C6H18CoHgN4S5Sb2 (P-1): calculated and measured properties

### Volume
| source | value | notes |
|---|---|---|
| r2SCAN+rVV10 | 11.55 Å³/atom | calculated |
| expt. | 11.86 Å³/atom | 296 K, diffraction |